Computed values

[DFT-PBEsol] ZrIrNiSn in R3m, -2.4% uniaxial strain along [11-20]: lattice constant a = 4.594 angstrom, c-axis lattice parameter = 11.03 angstrom, ρ_calc = 11.71 g/cm3, average distance from each atom to its closest neighbor = 2.663 angstrom, distance from Zr to its farthest first-shell neighbor = 3.285 angstrom, avg. transverse strain εT = 1.341 %
[DFT-r2SCAN] Ti₂Cu₃Ag₃ in Pmm2, +1.2% biaxial strain in the (001) plane: lattice constant a = 4.533 angstrom, b lattice parameter = 5.771 angstrom, c-axis lattice parameter = 4.613 angstrom, ρ_calc = 8.394 g/cm3, average distance from each atom to its closest neighbor = 2.670 angstrom, shortest Ti–X distance (X in the first shell) = 2.681 angstrom
[DFT-r2SCAN] CoPdNi₂Si₄ in Pm: lattice constant a = 5.291 angstrom, b lattice parameter = 3.260 angstrom, c-axis lattice parameter = 5.803 angstrom, ρ_calc = 6.555 g/cm3, average distance from each atom to its closest neighbor = 2.288 angstrom, β angle of the conventional unit cell = 90.39 deg
[DFT-r2SCAN] MnCo₈ in I4/mmm: lattice constant a = 7.522 angstrom, c-axis lattice parameter = 3.544 angstrom, ρ_calc = 8.717 g/cm3, average distance from each atom to its closest neighbor = 2.428 angstrom
[r2SCAN+rVV10] Ge3Bi2Se6 in R3m, at 1 GPa: lattice constant a = 3.946 angstrom, c-axis lattice parameter = 60.97 angstrom, ρ_calc = 6.724 g/cm3, average distance from each atom to its closest neighbor = 2.733 angstrom, shortest Se–X distance (X in the first shell) = 2.604 angstrom, distance from Se to its farthest first-shell neighbor = 3.125 angstrom
[DFT-r2SCAN] Pd2In in C2/m: lattice constant a = 8.655 angstrom, b lattice parameter = 4.134 angstrom, c-axis lattice parameter = 5.671 angstrom, ρ_calc = 11.00 g/cm3, average distance from each atom to its closest neighbor = 2.754 angstrom, β angle of the conventional unit cell = 102.7 deg
[DFT-HSE06] Ca₂PtO₄ in Cmmm, at 12 GPa: lattice constant a = 6.522 angstrom, b lattice parameter = 8.959 angstrom, c-axis lattice parameter = 3.151 angstrom, ρ_calc = 6.119 g/cm3, average distance from each atom to its closest neighbor = 2.097 angstrom, shortest Pt–X distance (X in the first shell) = 2.028 angstrom
[r2SCAN+D3(BJ)] C₁₀H₅ClO₃ in P-1, at 4 GPa: lattice constant a = 3.508 angstrom, b lattice parameter = 5.527 angstrom, c-axis lattice parameter = 17.89 angstrom, ρ_calc = 2.018 g/cm3, average distance from each atom to its closest neighbor = 1.213 angstrom, shortest Cl–X distance (X in the first shell) = 1.727 angstrom
[DFT-r2SCAN] SnSeO in P3₁: lattice constant a = 6.170 angstrom, c-axis lattice parameter = 6.920 angstrom, ρ_calc = 4.667 g/cm3, average distance from each atom to its closest neighbor = 2.147 angstrom, shortest Sn–X distance (X in the first shell) = 1.961 angstrom, distance from Sn to its farthest first-shell neighbor = 1.978 angstrom
[DFT-r2SCAN] Al₄N₂AsSb in Pmm2, +1% biaxial strain in the (100) plane (remark: doubtful: the k-mesh, or the interpolation on it, may be too coarse): lattice constant a = 3.313 angstrom, ρ_calc = 4.143 g/cm3, average distance from each atom to its closest neighbor = 2.096 angstrom, shortest Sb–X distance (X in the first shell) = 2.615 angstrom, distance from Sb to its farthest first-shell neighbor = 2.757 angstrom, lattice strain perpendicular to the (100) planes = -0.707 %
[DFT-PBEsol] Mn2CoGe in P4/mmm, -1.5% biaxial strain in the (001) plane: lattice constant a = 3.522 angstrom, c-axis lattice parameter = 3.672 angstrom, ρ_calc = 8.803 g/cm3, average distance from each atom to its closest neighbor = 2.490 angstrom, shortest Co–X distance (X in the first shell) = 2.490 angstrom, distance from Co to its farthest first-shell neighbor = 2.544 angstrom
[DFT-r2SCAN] Co₂AgCuAl₆ in P3m1, at 12 GPa: lattice constant a = 3.971 angstrom, c-axis lattice parameter = 9.888 angstrom, ρ_calc = 5.548 g/cm3, average distance from each atom to its closest neighbor = 2.344 angstrom, shortest Co–X distance (X in the first shell) = 2.281 angstrom, distance from Co to its farthest first-shell neighbor = 2.718 angstrom
[DFT-PBEsol] Gd₂Si₂O₇ in C2/m: lattice constant a = 6.947 angstrom, b lattice parameter = 9.084 angstrom, c-axis lattice parameter = 4.750 angstrom, ρ_calc = 5.459 g/cm3, average distance from each atom to its closest neighbor = 1.752 angstrom, β angle of the conventional unit cell = 101.5 deg [measured: Gd2Si2O7 (phase not stated): density 5.34 g/cm³]
[DFT-r2SCAN] In₄GaAs₄Bi in R3m: lattice constant a = 4.355 angstrom, c-axis lattice parameter = 53.28 angstrom, ρ_calc = 5.908 g/cm3, average distance from each atom to its closest neighbor = 2.616 angstrom
[DFT-r2SCAN] WCrNi in Imma, +1% biaxial strain in the (010) plane: lattice constant a = 4.613 angstrom, b lattice parameter = 4.714 angstrom, c-axis lattice parameter = 6.895 angstrom, ρ_calc = 13.05 g/cm3, average distance from each atom to its closest neighbor = 2.468 angstrom, shortest Cr–X distance (X in the first shell) = 2.307 angstrom
[DFT-r2SCAN] IrAgCuAl5 in P3m1: lattice constant a = 4.261 angstrom, c-axis lattice parameter = 7.914 angstrom, ρ_calc = 6.653 g/cm3, average distance from each atom to its closest neighbor = 2.506 angstrom
[DFT-r2SCAN] NaSbS₂ in C2/m: lattice constant a = 12.71 angstrom, b lattice parameter = 5.549 angstrom, c-axis lattice parameter = 5.867 angstrom, ρ_calc = 3.731 g/cm3, average distance from each atom to its closest neighbor = 2.579 angstrom, β angle of the conventional unit cell = 116.0 deg [measured: NaSbS2 (β, NaCl type, high-temperature modification, Fm-3m): density 3.6 g/cm³ (X-ray density)]
[DFT-HSE06] AlAu₃O₆ in C2/m, -0.5% uniaxial strain along [010]: lattice constant a = 9.120 angstrom, b lattice parameter = 6.070 angstrom, c-axis lattice parameter = 4.418 angstrom, ρ_calc = 9.694 g/cm3, average distance from each atom to its closest neighbor = 1.926 angstrom, shortest Al–X distance (X in the first shell) = 1.883 angstrom
[DFT-PBEsol] V₂Fe₃Ni₄ in C2/m (remark: doubtful): lattice constant a = 8.051 angstrom, b lattice parameter = 3.491 angstrom, c-axis lattice parameter = 7.471 angstrom, ρ_calc = 8.522 g/cm3, average distance from each atom to its closest neighbor = 2.449 angstrom, β angle of the conventional unit cell = 110.7 deg
[DFT-r2SCAN] Mg₃Hg₃Se₄Te₂ in P3m1, at 3 GPa: lattice constant a = 4.324 angstrom, c-axis lattice parameter = 21.00 angstrom, ρ_calc = 6.083 g/cm3, average distance from each atom to its closest neighbor = 2.599 angstrom, shortest Mg–X distance (X in the first shell) = 2.523 angstrom, distance from Mg to its farthest first-shell neighbor = 2.743 angstrom
[DFT-r2SCAN] TiAlO₃ in R-3, +1% biaxial strain in the (0001) plane: lattice constant a = 4.946 angstrom, c-axis lattice parameter = 13.67 angstrom, ρ_calc = 4.225 g/cm3, average distance from each atom to its closest neighbor = 1.895 angstrom, shortest Al–X distance (X in the first shell) = 1.863 angstrom, distance from Al to its farthest first-shell neighbor = 1.986 angstrom
[HSE06+D3] C4O2S4 in P21/c: lattice constant a = 4.058 angstrom, b lattice parameter = 10.90 angstrom, c-axis lattice parameter = 8.438 angstrom, ρ_calc = 1.922 g/cm3, average distance from each atom to its closest neighbor = 1.443 angstrom, β angle of the conventional unit cell = 105.3 deg [measured: a = 3.932, b = 10.886, c = 8.3 Å (on the paper's own axes)]
[DFT-PBEsol] PuSb in P4/mmm: lattice constant a = 3.452 angstrom, c-axis lattice parameter = 4.191 angstrom, ρ_calc = 12.17 g/cm3, average distance from each atom to its closest neighbor = 3.217 angstrom [measured: PuSb (fcc, Fm-3m): density 9.86 g/cm³]
[DFT-r2SCAN] La₂Ni₂Au in Cmmm, -0.8% biaxial strain in the (001) plane: lattice constant a = 3.937 angstrom, b lattice parameter = 13.84 angstrom, c-axis lattice parameter = 3.899 angstrom, ρ_calc = 9.258 g/cm3, average distance from each atom to its closest neighbor = 2.693 angstrom, shortest Au–X distance (X in the first shell) = 2.740 angstrom